First-principles data

r²SCAN+rVV10 run on HgSe (mercury selenide) in Pnma finished: calculated band gap = 1.11 eV [experiment: HgSe (F-43m): band gap = 0.0 eV (zero-gap material)]
LDA run on SeO3 in Ama2 finished: calculated band gap = 2.25 eV
PBEsol run on Sn₇Ge₄C in P3m1 finished: formation energy = 0.39 eV/atom
PBEsol run on GaScHf₄N₂ in P-6m2, under uniaxial strain of +2% in the [1-100] direction finished: density of states within about 0.2 eV of the Fermi level = 0.550 states/eV per atom, energy relative to the unstrained cell = 4.586 meV/atom, uniaxial stress, positive in tension = 4.609 GPa
r2SCAN run on Al₂Ag₂Co in R3m, ferromagnetic (0001) sheets with alternating magnetization finished: magnetic moment = 0.00 μB/atom
PBEsol run on GaFeCr₂N in P4/mmm, under biaxial strain of +1.2% in the (001) plane finished: lattice constant a = 3.808 Å, lattice constant c = 3.718 Å, density = 7.502 g/cm³, mean distance to the nearest neighbour = 2.037 Å, shortest distance from N to its first shell of neighbours = 1.859 Å, longest distance from N to its first shell of neighbours = 1.904 Å
PBEsol run on Cu3RuF7 in Cm finished: mean distance from the Cu site to its first shell of neighbours = 2.414 Å
SevenNet-0 (machine-learned potential) run on Ga₄SrBa in P2/m finished: shear modulus (Hill average) = 11.89 GPa, Young's modulus (Hill average) = 32.02 GPa, Poisson's ratio (Hill average) = 0.347, longitudinal speed of sound in a polycrystal = 3.192 km/s, transverse speed of sound in a polycrystal = 1.547 km/s, elastic Debye temperature = 170.3 K
PBEsol run on BaNiO3 in P63mc, +0.75% biaxial strain in the (0001) plane finished: volume = 13.2 Å³/atom [experiment: unstrained BaNiO3 (P63mc): volume = 13.20 Å³/atom (diffraction)]
HSE06@PBE run on Ga2Al4P5As in Cm finished: calculated band gap = 2.15 eV
LDA run on Al₃Ga₃N₅Sb in Pmm2 finished: density of states within about 0.4 eV of the Fermi level = 0.114 states/eV per atom
B3PW91 run on HgMnF6 in C2/m finished: largest spin moment on one atom = 2.850 μB
PBEsol run on Co₄NbB₂ in Cmmm, magnetic ordering: ferromagnetic finished: lattice constant a = 3.347 Å, lattice constant b = 11.99 Å, lattice constant c = 3.348 Å, density = 8.655 g/cm³, mean distance to the nearest neighbour = 2.058 Å
LDA run on BiSb₇O₁₂ in P1 finished: calculated smallest direct gap = 2.246 eV
LDA run on high-temperature tetragonal NiLa₂O₄ finished: density of states within about 0.2 eV of the Fermi level = 0.243 states/eV per atom, spin polarisation near the Fermi level = -21.88 %, largest spin moment on one atom = 0.630 μB [experiment: NiLa2O4 (phase not stated): ordered moment = 1.68 μB (for Ni, neutron diffraction)]
HSE06 run on wurtz-stannite FeCu₂SiS₄, moments aligned in the same direction finished: magnetic moment = 0.50 μB/atom
HSE06 run on AgNiSrSi in R3m finished: density of states within about 0.2 eV of the Fermi level = 0.339 states/eV per atom, mean Fermi velocity = 7.354 10⁵ m/s
r2SCAN run on Zn₂Cu₂AgAu₂ in C2/m finished: density of states within about 0.2 eV of the Fermi level = 0.268 states/eV per atom
DD-r²SCANH run on TlLi₂AsS₄ in I-42m, +1.5% equibiaxial strain in (100), other strain components zero finished: onset of strong absorption (10 per μm) = 4.259 eV, reflectance at 589 nm = 16.13 %, refractive index at 589 nm = 2.342, extinction coefficient at 589 nm = 0.000, refractive index at 193 nm = 2.490, extinction coefficient at 193 nm = 1.414
r²SCAN+SOC run on Sc5Ag4Cd in P4/mmm finished: volume = 20.3 Å³/atom
HSE06 run on Nb2Cr2CN2 in Imm2 finished: volume = 11.1 Å³/atom
PBEsol run on η′-Sn₅Cu₆ finished: calculated band gap = 0.00 eV [experiment: band gap = 0 eV (metallic, no gap)]
rVV10 run on monoclinic tetrathiafulvalene (C₆H₄S₄), at 8 GPa finished: lowest optical phonon at the zone centre (negative if imaginary) = 64.67 cm⁻¹
PBEsol+DMFT run on NiPtTe10 in C2/m finished: largest lasting moment of a d shell in the paramagnet = 0.110 μB, largest instantaneous moment of a d shell = 1.019 μB, mass enhancement of the quasiparticles = 1.065
PET-OMat-S (machine-learned potential) run on Ga₂SbAs in Cm finished: volume = 26.9 Å³/atom
r2SCAN run on LaVO3 in C2/m finished: largest spin moment on one atom = 1.498 μB [experiment: LaVO3 (distorted perovskite): ordered moment = 1.3 μB (for V, 4.2 K, neutron diffraction)]
HSE06 run on Al₂GaInP₄ in P222 (remark: doubtful: it includes the strain energy of another functional's geometry) finished: formation energy = 0.02 eV/atom
PBEsol+D3 run on AgGaS₂ (silver gallium sulfide) in P3m1 (remark: doubtful: it includes the strain energy of another functional's geometry) finished: formation energy = -0.52 eV/atom [experiment: AgGaS2 (I-42d): formation enthalpy = -302.8 kJ/mol (298 K, EMF)]
MS2 run on InNi₂ in Cmcm, under uniaxial strain of +3% in the [100] direction finished: calculated band gap = 0.00 eV
PET-MAD-S 1.6 (machine-learned potential) run on Zn₇SnS₇Se in P3m1 (remark: without LO-TO splitting) finished: highest zone-center phonon = 323 cm-1
rigid-ion Morse (force field) run on Zn₃Mg₄O₇ in R-3m, R-3m site ordering, fraction of unlike pairs = 29% finished: energy relative to the R-3m order with 14% unlike pairs = -0.136 meV/atom
r2SCAN run on Pb₂Sn₂GeSTe₄ in Imm2, under biaxial strain of +1% in the (001) plane (remark: doubtful) finished: electron effective mass = 0.38 m_e